Calculated properties

crystal	symmetry	system	theory	remark	VBM depth below vacuum [eV]	experimental value
monoclinic AlCl₃ (aluminum chloride)	C2/m	nanosheet, 2 layers	HSE06@PBE	-	8.81	-
tetragonal ordered Ga₀.₄Al₀.₆As(100) slab	I-4m2	6.1 Å film	PBE+D3(BJ)	-	5.16	-
rhombohedral AlVC₂ (aluminum vanadium carbide)	R3m	(11-20) surface plane, 9.8 Å film	PBEsol	-	4.62	-
trigonal WSSe	P-3m1	nanosheet, 2 layers	HSE06	-	4.88	-
α-quartz BeF₂(0001) slab	-	7.0 Å film	PBEsol	-	9.66	-
monoclinic Bi₃SbSeTe₅(010) slab	Cm	8.6 Å film	LDA	-	4.81	-
cubic AlAs(110) slab	-	6.1 Å film	HSE06	-	5.79	AlAs (F-43m): ionisation energy 6 eV
rhombohedral GaAlPSb(11-20) slab	R3m	8.2 Å film	PBE	-	5.02	-
MoTe₂ (molybdenum telluride)	-	As substituting for Te in a sheet, 12.5% As	r2SCAN	doubtful	5.26	-
Bi₂SbAsS₃Te₃	-	nanosheet	LDA	doubtful	6.03	-
Bi₂Te₂Se	-	neutral Te-on-Se antisite defect in a sheet, under -1% of biaxial strain in its plane, 35-atom cell	HSE06	-	5.68	-
SnSSe	P3m1	sheet, 1 layer	LDA	doubtful	6.15	-
Mg4CdO5	Immm	(010) surface, 8.8 Å film	PBE	-	4.99	-
ZrSnS4	P2/m	sheet, 3 layers	PBE+D3(BJ)	-	6.55	-
ordered GaTe₀.₅Se₀.₅	-	nanosheet	vdW-DF2	doubtful	5.01	-
ZrO2	Pca21	(100) surface, 5.3 Å film	HSE06@PBE	doubtful: the cells may differ in a second way, such as a distortion that only some of them made, so their differences needn't come from the stated change	8.55	-
SnS	Pnma	(010) surface, 4.0 Å film	PBE	-	5.17	SnS (Pnma): ionisation energy 4.71 eV (single crystal, 300 K, XPS)
rock salt BaSe(001) slab	Fm-3m	13.1 Å film	HSE06@PBE	-	4.83	BaSe (cubic, Fm-3m): ionisation energy 4.7 eV (298 K, photoelectric threshold)
alpha-quartz SiO₂(0001) slab	-	10.9 Å film	HSEsol	-	9.65	SiO2 (amorphous): ionisation energy 9.4 eV
ordered Mg₀.₂Zn₀.₈S	-	(11-20)-cut slab, about 8 Å thick (on the ordered crystal's own axes), with Se for the outermost S	PBE	-	5.99	-
β-Sn₃N₄(0001) slab	-	8.6 Å film	r2SCAN+rVV10	-	5.94	Sn3N4 (Fd-3m): ionisation energy 5.9 eV (film)
rhombohedral YAlO₃ (yttrium aluminum oxide)	R-3c	(11-20) surface plane, 10.5 Å film	HSE06	-	7.65	-
monoclinic BiSbTe₃	P2₁/m	nanosheet, 1 layer	HSE06@PBE	-	5.30	-
KBiS₂ (potassium bismuth sulfide)	-	(11-20)-cut slab, about 10 Å thick, with Na for the outermost K	PBEsol	-	4.79	-
trigonal Ga₂AlP₂Sb(11-20) slab	P3m1	8.1 Å film	PBE	-	5.02	-
monoclinic ordered Hf₀.₅Zr₀.₅O₂(100) slab	P2₁	10.1 Å film	PW91	-	7.13	-
In4Se2TeS	-	sheet	AM05	doubtful	5.70	-
tetradymite-type Sb₂SeTe₂	-	nanosheet, 1 layer	PBE+D3	-	4.94	-
TiSn₃S₇Se	-	nanosheet	SCAN	-	6.81	-
tetragonal AlB₂N₃(100) slab	I-4m2	8.1 Å film	PBE	-	5.35	-
monoclinic Cd₂HgCl₆ (cadmium mercury chloride)	C2/m	nanosheet, 2 layers	LDA	-	7.70	-
monoclinic InGaAlBSb₄(010) slab	Cm	6.4 Å film	PBE	-	4.78	-